Computed values

Formula, Space group, System, Method, Theoretical bandgap [eV], expt.
orthorhombic Ge1 Ir1 Si1, Pmn2₁, -, HSE12, 0.00, -
rhombohedral cadmium zinc oxide CdZn₃O₄, R3m, under biaxial strain of -2.4% in the (112̄0) plane, DFT-HSE06, 1.68, "CdZn3O4 (alloy, P63mc): band gap = 2.46 eV (film, near-band-edge luminescence)"
WTe3Se8, R-3m, at 2 GPa, DFT-HSE06, 0.00, -
Cs2SiGeH6, Pm, -, r²SCANh+SOC, 2.93, -